Computed values

- Sr2OI2 (space group Ibam), +0.5% biaxial strain in the (100) plane: DFT-PBE lattice constant a 7.678 Å, lattice parameter b 13.11 Å, cell parameter along the c axis 6.575 Å, volumetric mass density 4.468 g/cm^3, mean NN distance 2.810 Å, smallest first-neighbour distance of strontium 2.399 Å; vs expt.: Sr2OI2 (Ibam): a = 7.412 Å (X-ray diffraction, on the paper's own axes)
- cubic Laves phase YIr$_{2}$: DFT-PBEsol lattice constant a 7.493 Å, volumetric mass density 14.95 g/cm^3, mean NN distance 2.802 Å, smallest first-neighbour distance of iridium 2.649 Å, longest Ir–neighbour distance in the first coordination sphere 2.649 Å; vs expt.: a = 7.524 Å (C15 Cu2Mg type)
- Se4 Sn1 Ti1 (space group P3m1, #156), biaxially strained by +2% in the (0001) plane: PBE+D3(BJ) lattice constant a 3.749 Å, cell parameter along the c axis 11.78 Å, volumetric mass density 5.586 g/cm^3, mean NN distance 2.652 Å, smallest first-neighbour distance of selenium 2.597 Å, longest Se–neighbour distance in the first coordination sphere 2.709 Å
- marcasite-type CoSb$_{2}$, under uniaxial strain of +2% in the [010] direction: DFT-PBEsol lattice constant a 5.517 Å, lattice parameter b 6.455 Å, cell parameter along the c axis 3.340 Å, volumetric mass density 8.444 g/cm^3, mean NN distance 2.528 Å, smallest first-neighbour distance of cobalt 2.528 Å; vs expt.: unstrained CoSb2 (arsenopyrite, P21/c): density = 8.37 g/cm³ (298 K)
- Cr1 O3 Ti1 (space group R3c, #161): DFT-PBEsol lattice constant a 4.933 Å, cell parameter along the c axis 13.80 Å, volumetric mass density 5.064 g/cm^3, mean NN distance 1.963 Å
- HfGe2SiO8 (space group P3): DFT-PBE lattice constant a 5.402 Å, cell parameter along the c axis 9.458 Å, volumetric mass density 3.333 g/cm^3, mean NN distance 1.716 Å, smallest first-neighbour distance of germanium 1.735 Å, longest Ge–neighbour distance in the first coordination sphere 1.770 Å
- C7 Ge1 Pb8 (space group P3m1, #156): rev-vdW-DF2 lattice constant a 3.761 Å, cell parameter along the c axis 26.49 Å, volumetric mass density 9.284 g/cm^3, mean NN distance 2.344 Å, smallest first-neighbour distance of germanium 2.899 Å, longest Ge–neighbour distance in the first coordination sphere 2.924 Å
- Hf1 N3 V1 Zr1 (space group Imm2, #44), biaxially strained by +2% in the (001) plane: DFT-PBEsol lattice constant a 3.179 Å, lattice parameter b 4.521 Å, cell parameter along the c axis 9.177 Å, volumetric mass density 9.132 g/cm^3, mean NN distance 2.182 Å, smallest first-neighbour distance of nitrogen 2.169 Å
- Zn$_{2}$SiO$_{4}$-II: DFT-PBE lattice constant a 7.123 Å, cell parameter along the c axis 6.518 Å, volumetric mass density 4.476 g/cm^3, mean NN distance 1.751 Å, smallest first-neighbour distance of oxygen 1.655 Å, longest O–neighbour distance in the first coordination sphere 1.655 Å; vs expt.: a = 7.007, c = 6.464 Å (diffraction structure refinement); Zn2SiO4 (willemite, R-3): density = 4 g/cm³ (specific gravity)
- Se1 Te1 W1 (space group P6$_{3}$mc, #186), under uniaxial strain of +2% in the [11$\bar{2}$0] direction: PBE+D3(BJ) lattice constant a 3.396 Å, cell parameter along the c axis 13.19 Å, volumetric mass density 9.730 g/cm^3, mean NN distance 2.599 Å, smallest first-neighbour distance of selenium 2.542 Å, longest Se–neighbour distance in the first coordination sphere 2.556 Å
- TiMo (space group Cmmm): DFT-PBE lattice constant a 3.174 Å, lattice parameter b 4.668 Å, cell parameter along the c axis 4.304 Å, volumetric mass density 7.489 g/cm^3, mean NN distance 2.674 Å, smallest first-neighbour distance of titanium 2.674 Å
- ε-FeSi, under uniaxial strain of -1.6% in the [111] direction: DFT-PBEsol lattice constant a 4.393 Å, volumetric mass density 6.575 g/cm^3, mean NN distance 2.256 Å, smallest first-neighbour distance of iron 2.234 Å, longest Fe–neighbour distance in the first coordination sphere 2.716 Å, mean ε$_{trans}$ 0.366 %; vs expt.: unstrained FeSi (cubic B20, P213): a = 4.484 Å (300 K, powder x-ray diffraction); unstrained FeSi (cubic, P213): density = 6.1 g/cm³ (298 K)
- Mo4FeCoB4 (space group P4/m): DFT-PBE lattice constant a 5.723 Å, cell parameter along the c axis 3.183 Å, volumetric mass density 8.632 g/cm^3, mean NN distance 2.121 Å, smallest first-neighbour distance of cobalt 2.286 Å, longest Co–neighbour distance in the first coordination sphere 2.286 Å
- orthorhombic GeS (space group Pnma), +1% biaxial strain in the (100) plane: rev-vdW-DF2 lattice constant a 10.53 Å, lattice parameter b 3.709 Å, cell parameter along the c axis 4.350 Å, volumetric mass density 4.094 g/cm^3, mean NN distance 2.451 Å, smallest first-neighbour distance of sulfur 2.451 Å; vs expt.: GeS (Pnma): a = 10.47, b = 3.641, c = 4.297 Å (diffraction, on the paper's own axes); unstrained GeS (orthorhombic, B16 type, Pnma): density = 4.2 g/cm³
- SrNiIn4 (space group Cmcm): DFT-PBE lattice constant a 4.549 Å, lattice parameter b 17.26 Å, cell parameter along the c axis 7.398 Å
- Be2 Cd1 Hg1 S4 (space group P3m1, #156), under uniaxial strain of -0.75% in the [0001] direction: DFT-PBEsol lattice constant a 3.741 Å, cell parameter along the c axis 12.65 Å, volumetric mass density 4.973 g/cm^3, mean NN distance 2.225 Å, smallest first-neighbour distance of cadmium 2.457 Å, longest Cd–neighbour distance in the first coordination sphere 2.470 Å
- Fe3 Li2 Nb1 O8 (space group Cc, #9): PBE+U lattice constant a 6.003 Å, lattice parameter b 10.38 Å, cell parameter along the c axis 9.740 Å, lattice angle β of the conventional cell 90.00 deg
- Na1 O6 Sr1 Ta2 (space group Cmmm, #65), biaxially strained by -2% in the (001) plane: DFT (LDA) lattice constant a 7.679 Å, lattice parameter b 7.702 Å, cell parameter along the c axis 4.025 Å, volumetric mass density 7.931 g/cm^3, mean NN distance 2.085 Å, smallest first-neighbour distance of oxygen 1.965 Å
- GdCo12B6 (space group R-3m): PBE+U lattice constant a 9.392 Å, cell parameter along the c axis 7.409 Å; vs expt.: a = 9.444, c = 7.437 Å (SrNi12B6 type, 200 K)
- antiferrodistortive SrTiO$_{3}$, biaxially strained by +1.5% in the (001) plane: DFT-PBEsol lattice constant a 5.578 Å, cell parameter along the c axis 7.740 Å, volumetric mass density 5.060 g/cm^3, mean NN distance 2.102 Å, smallest first-neighbour distance of oxygen 1.935 Å, longest O–neighbour distance in the first coordination sphere 1.975 Å; vs expt.: unstrained SrTiO3 (I4/mcm): a = 5.507, c = 7.796 Å (50 K); unstrained SrTiO3 (Pm-3m): density = 5.13 g/cm³ (specific gravity)
- wurtzite GaSb (space group P63mc), -1% biaxial strain in the (0001) plane: DFT-PBEsol lattice constant a 4.264 Å, cell parameter along the c axis 7.125 Å, volumetric mass density 5.667 g/cm^3, mean NN distance 2.626 Å, smallest first-neighbour distance of gallium 2.626 Å, longest Ga–neighbour distance in the first coordination sphere 2.650 Å; vs expt.: unstrained GaSb (F-43m): density = 5.61 g/cm³ (300 K)
- C1 Fe2 (space group Pnnm, #58), biaxially strained by +1.5% in the (100) plane: DFT-PBEsol lattice constant a 4.188 Å, lattice parameter b 4.712 Å, cell parameter along the c axis 2.846 Å, volumetric mass density 7.316 g/cm^3, mean NN distance 1.915 Å, smallest first-neighbour distance of carbon 1.915 Å; vs expt.: C1 Fe2 (Pnnm): a = 4.318 Å (nanostructure, quoted experiment, on the paper's own axes); unstrained C1 Fe2 (phase not stated): density = 7.185 g/cm³ (X-ray)
- Co1 Mn1 Ni3 Pd3 (space group P4mm, #99), under uniaxial strain of -1% in the [001] direction: DFT-PBE lattice constant a 3.770 Å, cell parameter along the c axis 7.309 Å, volumetric mass density 9.740 g/cm^3, mean NN distance 2.566 Å, smallest first-neighbour distance of nickel 2.521 Å, longest Ni–neighbour distance in the first coordination sphere 2.675 Å
- Fe4 Si4 Tb3 (space group Immm, #71): DFT-PBE lattice constant a 4.105 Å, lattice parameter b 6.599 Å, cell parameter along the c axis 13.37 Å